Calculated properties

PBEsol run on ReZn₄ [I4/m] finished: atomic volume = 13.8 A^3/atom
r²SCAN+rVV10 run on MgCrO₄ [Cmcm] finished: atomic volume = 11.8 A^3/atom [lab value: volume = 11.78 Å³/atom (diffraction)]
r²SCAN+rVV10 run on ordered ZrI₁.₅Br₀.₅ [Pmn2₁] finished: atomic volume = 30.8 A^3/atom
r2SCAN run on La₈O₈Te₃Se [P4/mmm] finished: atomic volume = 22.0 A^3/atom
r²SCAN+rVV10 run on BaS₃ [P2₁2₁2] finished: atomic volume = 26.5 A^3/atom [lab value: volume = 24.16 Å³/atom (diffraction)]
r²SCAN+rVV10 run on H-phase Ti₂CS finished: atomic volume = 12.4 A^3/atom [lab value: volume = 12.49 Å³/atom (diffraction)]
HSE06 run on Rb₂Pd(CN)₄ [P1̄] finished: atomic volume = 25.9 A^3/atom
r²SCAN+rVV10 run on La₂CoSn₄ [Amm2] finished: atomic volume = 26.1 A^3/atom